Calculated properties

formula & symmetry & system & method & result & experiment \\
\hline
MgPdC & P3 & - & r2SCAN & net magnetic moment 0.00 μB/atom & - \\
BiFeO3 & Cc & - & r2SCAN & shear modulus 26 GPa; Young's modulus 69 GPa & - \\
Sr2Zn2SiN4 & P21/c & - & r2SCAN & formation energy -0.77 eV/atom & - \\
HgAuTe$_2$ & C2/m & - & r2SCAN+rVV10 & relative energy of the chalcopyrite form 57 meV per atom & - \\
Fe$_2$O$_3$ & Imma & - & HSE06 & net magnetic moment 0.50 μB/atom & Fe2O3 (γ, defect spinel, Fd-3m): saturation moment per atom 0.472 μB (4.2 K) \\
CsCoPdAs$_2$ & I-4m2 & - & r2SCAN & density 6.11 g/cm³; cohesive energy 3.46 eV/atom; states at Fermi level 0.365 per eV per atom & - \\
(112)-oriented CrGe$_2$ surface & I4/mcm & - & r2SCAN & surface energy 1.07 J/m2 & - \\
MnO2 & I4/m & element: Mn & PBEsol+U+V (U and V by linear response) & band gap by PBEsol+U+V 2.20 eV & band gap 1.3 eV (α) \\
SiO$_2$ & I4/mcm & - & r2SCAN & volume 12.9 Å³/atom & SiO2 (P3121): volume 12.58 Å³/atom (diffraction) \\
Mn$_2$Rh$_3$O$_8$H & R-3m & - & r2SCAN & magnetisation with spins free to turn 0.00 T & - \\
MnFe$_6$In$_4$SnO$_{18}$ & P312 & - & r2SCAN+U & shear modulus 74 GPa; Young's modulus 197 GPa & - \\
Sc$_3$N & C2/m & - & r2SCAN & density 3.44 g/cm³; energy above competing phases 16 meV/atom; cohesive energy 5.30 eV/atom; states at Fermi level 0.46 per eV per atom & - \\